Simulation summary

## orthorhombic CaHfO3, neutral O vacancy
r²SCAN with the RPA's correction results
vacancy formation energy for the most electronegative species with RPA correction: 7.32 eV

## BaW2TeO9 [P21]
r²SCAN results
cell volume per atom: 14.1 A^3/atom
measured: volume = 13.97 Å³/atom (293 K, diffraction)

## CsPb2I5 (112) [I4/mcm]
r²SCAN+rVV10 results
surface energy: 0.23 J/m2

## CuTa2S4 [P3m1]
r²SCAN+D4 results
total magnetic moment per atom: 0.00 μ_B/atom

## GaSiO3 (10-11) [P-31m]
r²SCAN results
adsorption energy E_ads of NH3 on a surface metal or metalloid cation: -1.60 eV

## Sc5Se2 [C2/c], face: (1 1 0)
r²SCAN results
weighted surface energy of the Wulff shape: 1.05 J/m2
proportion of the equilibrium particle surface occupied by the dominant facet type: 17 %
flatness of the equilibrium crystal habit: 1.03
elongation of the equilibrium morphology: 1.1
equilibrium morphology sphericity: 0.96
formation energy of a 5 nm nanoparticle: -0.791 eV/atom

## MgZr3O [Cmcm], interstitial F
r²SCAN results
binding energy (BE) of one additional F atom: 4.08 eV
partial atomic volume of a single added F atom: 4.7 Å3
total magnetic moment of the cell with one extra F atom relative to the pristine cell: 0.00 μ_B

## Hf3BN2 [P-3m1]
r²SCAN results
cell volume per atom: 12.4 A^3/atom

## CaPt3As [P4/nmm], (201) surface
the study of adsorption in HSE06 (starting from r²SCAN's structures) results
HSE06 adsorption energy of H: -0.72 eV
HSE06 adsorption energy of S: -1.946 eV
ΔΔE_ads(H − S) from HSE06 hybrid DFT: 1.23 eV

## ScNbN2 [P63/mmc]
HSE results
computed electronic band gap: 0.43 eV

## InSbSe [C2/m]
r²SCAN+rVV10 results
ρ: 5.61 g/cm^3
E_hull (compound itself excluded from the hull): 22 meV atom⁻¹
atomisation energy per atom: 3.13 eV/atom

## NdB6 [Pm-3m]
derived from r²SCAN, and from the RPA on the lowest face (on RPBE's orbitals, with r²SCAN's relaxation) results
shear modulus–atomic spacing product normalised to the RPA surface energy γ_RPA: 14.7

## NaCl-type ThP
GGA-PBEsol results
cell volume per atom: 24.4 A^3/atom
measured: volume = 24.69 Å³/atom (diffraction)

## Sr24Sn3SiO32 [Pm-3m]
r²SCAN results
r2SCAN electronic dielectric constant: 3.35

## SrSbO2Cl [Cmcm]
HSE results
computed direct band gap: 4.33 eV

## Pd4Au3Ga [I4/mmm]
r²SCAN results
formation energy per atom: -0.29 eV/atom